Computed values

Compound; Symmetry; Case; Theory; Remark; Result; lab value
CoSBr; Pmmn; -; DFT (PBEsol); -; average DOS within approximately ±0.2 eV of the Fermi level 0.288 states/eV per atom; -
TiMoCN; P3m1; -; SCAN; -; "average DOS within approximately ±0.2 eV of the Fermi level 0.869 states/eV per atom; average Fermi velocity 2.684 10⁵ m/s"; -
GeSb2Se2Te2; -; 2D sheet; DFT (PBE); doubtful; ionisation energy 5.7 eV; -
Cu; Fm-3m; -; DFT-LDA; doubtful; "Hill-averaged shear modulus GH 65.66 GPa; Young's modulus (Voigt–Reuss–Hill average) 177.4 GPa; elastic stiffness coefficient c11 243.2 GPa; elastic stiffness coefficient c12 175.8 GPa; elastic stiffness coefficient c44 102.4 GPa; VRH Poisson's ratio 0.351"; shear modulus = 45.5 GPa (polycrystal, 293 K), Young's modulus = 123 GPa (fcc), C11 = 176 GPa (single crystal, 0 K), C12 = 122.1 GPa (single crystal, 298 K), C44 = 75.4 GPa (cubic, single crystal, 298 K), Poisson's ratio = 0.355 (polycrystal, 300 K)
AlB2As3; P-6m2; at a pressure of 0.5 GPa; PBE+D3(BJ); -; "a-axis length 3.381 angstrom; cell length c 21.00 angstrom; ρ_calc 4.365 g/cm^3; average distance from each atom to its closest neighbor 2.092 angstrom; min. As–1NN distance 1.952 angstrom; longest As–X distance (X = first-shell neighbor) 2.495 angstrom"; -
ordered SrHf0.5Zr0.5O3; Fm-3m; -; r²SCAN+rVV10; -; V/N 14 Å³ per atom; -
GeSi2C2Sn; Imm2; -; DFT (PBEsol); -; average DOS within approximately ±0.2 eV of the Fermi level 0.275 states/eV per atom; -
HgGaAl4Se8; F-43m; -; PET-OMat-S (machine-learned potential); -; compression modulus 57 GPa; -
MgZn3O4; Pmm2; +0.75% biaxial strain in the (001) plane; BLYP+D3; -; average electron effective mass 0.21 m₀; -
Sr2TiNbO6; P4/mmm; -0.8% isotropic strain within the (100) plane; DFT (PBE); -; "average DOS within approximately ±0.2 eV of the Fermi level 0.201 states/eV per atom; strain energy per atom 1.926 meV per atom; mean in-plane stress σ∥ (positive = tensile) -3.082 GPa"; -
ordered In0.5Ga0.5P; P3m1; [1-100]–[11-20] shear strain: +5.4%; GW (G₀W₀@PBEsol); -; theoretical lowest direct bandgap 1.144 eV; unstrained In0.5Ga0.5P (alloy, F-43m): band gap = 1.9 eV (295 K)
Li2AgBi; F-43m; -; AM05; -; V/N 19 Å³ per atom; volume = 19.10 Å³/atom (diffraction)
Mo2P3F3; Cmmm; at a pressure of 3 GPa; r2SCAN meta-GGA; -; average DOS within approximately ±0.2 eV of the Fermi level 0.380 states/eV per atom; -
ordered Hf0.5Zr0.5NiSi2; Pm; -0.75% isotropic strain within the (001) plane; DFT-LDA; -; theoretical band gap Eg 0.0 eV; -
RhCd2; P4/mmm; biaxially strained by +1.6% in the (001) plane, cell otherwise fixed; DFT (PBEsol); -; "average distance from each atom to its closest neighbor 2.741 angstrom; min. Cd–1NN distance 2.741 angstrom; longest Cd–X distance (X = first-shell neighbor) 3.245 angstrom"; -
TaWMo2P4; Cm; -; SevenNet-0 (machine-learned potential); without LO-TO splitting; highest phonon wavenumber at q = 0 (without LO–TO splitting) 370 cm⁻¹; -
ScCrO3; R3c; opposite spins on successive (10-10) layers; PBE+U; -; maximum local spin moment 2.771 μ_B; ScCrO3 (Pnma): ordered moment = 2.7 μB (for Cr, at 1.5 K, by neutron diffraction, on a powder)
Ru2PtAg; P3m1; +3% isotropic strain within the (0001) plane; r2SCAN meta-GGA; -; "average DOS within approximately ±0.4 eV of the Fermi level 0.717 states/eV per atom; mean in-plane stress σ∥ (positive = tensile) 12.18 GPa"; -
W4Nb; I4/mmm; -; PET-OMat-S (machine-learned potential); -; "Hill-averaged shear modulus GH 112.7 GPa; Young's modulus (Voigt–Reuss–Hill average) 296.4 GPa; elastic stiffness coefficient c11 447.1 GPa; elastic stiffness coefficient c12 182.3 GPa; elastic stiffness coefficient c13 176.5 GPa; elastic stiffness coefficient c33 438.8 GPa"; -
PtCoNi6; P4/mmm; -; DFT-LDA; -; "average DOS within approximately ±0.2 eV of the Fermi level 1.450 states/eV per atom; electron spin polarization in an energy window around EF -71.06 %; maximum local spin moment 1.800 μ_B"; -
Cu2In3; C2/m; at a pressure of 7.5 GPa; PET-MAD-S 1.6 (machine-learned potential); -; V/N 18 Å³ per atom; -
WVN2; P-3m1; -; SevenNet-0 (machine-learned potential); -; "Hill-averaged shear modulus GH 136.4 GPa; Young's modulus (Voigt–Reuss–Hill average) 364.8 GPa; elastic stiffness coefficient c11 570.8 GPa; elastic stiffness coefficient c12 336.1 GPa; elastic stiffness coefficient c13 212.5 GPa; elastic stiffness coefficient c33 697.9 GPa"; -
FeTe; Cmme; +1.2% biaxial strain in the (001) plane; rev-vdW-DF2; -; "a-axis length 5.247 angstrom; b-axis length 5.428 angstrom; cell length c 6.223 angstrom; ρ_calc 6.875 g/cm^3; average distance from each atom to its closest neighbor 2.535 angstrom; min. Te–1NN distance 2.535 angstrom"; unstrained FeTe (P4/nmm): density = 6.8 g/cm³
β-Si3N4; P6_3/m; -2% isotropic strain within the (10-10) plane; GFN1-xTB (tight binding); -; "direction-averaged hole mass mh (harmonic mean) 1.715 m₀; strain energy per atom 10.06 meV per atom; mean in-plane stress σ∥ (positive = tensile) -7.239 GPa"; -
ScInGaN3; I4mm; -; DFT (PBE); doubtful; direction-averaged hole mass mh (harmonic mean) 0.738 m₀; -
Ti3Ag; Pm-3m; -; PET-OMat-S (machine-learned potential); -; V/N 17 Å³ per atom; Ti3Ag (P4/mmm): volume = 17.31 Å³/atom (diffraction)
2H-SiC; P63mc; started as wurtzite; DFT (PBE); -; theoretical band gap Eg 2.3 eV; band gap = 3.2 eV (2H)
Mg3PAs; Pmm2; +3% isotropic strain within the (010) plane; WC; -; "strain energy per atom 12.09 meV per atom; mean in-plane stress σ∥ (positive = tensile) 2.835 GPa"; -
TiAs; Fm-3m; -; r2SCAN meta-GGA; -; "elastic stiffness coefficient c44 48.51 GPa; VRH Poisson's ratio 0.259; longitudinal acoustic velocity (polycrystalline average) 6.103 km/s; aggregate shear-wave velocity VS 3.479 km/s; θD from elastic constants 444.9 K"; -
LiAgCl2; R3m; -; DFT (PBEsol); -; V/N 23 Å³ per atom; -
ordered In0.5Ga0.5Se; P3m1; under uniaxial strain of -3% in the [11-20] direction; PET-MAD-S 1.6+D3(BJ) (machine-learned potential); -; "strain energy per atom 6.109 meV per atom; uniaxial tensile stress (negative in compression) -2.463 GPa"; -
ordered Ta0.5Nb0.5C; R-3m; -1.5% isotropic strain within the (0001) plane; DFT (PBE); without LO-TO splitting; highest phonon wavenumber at q = 0 (without LO–TO splitting) 665 cm⁻¹; -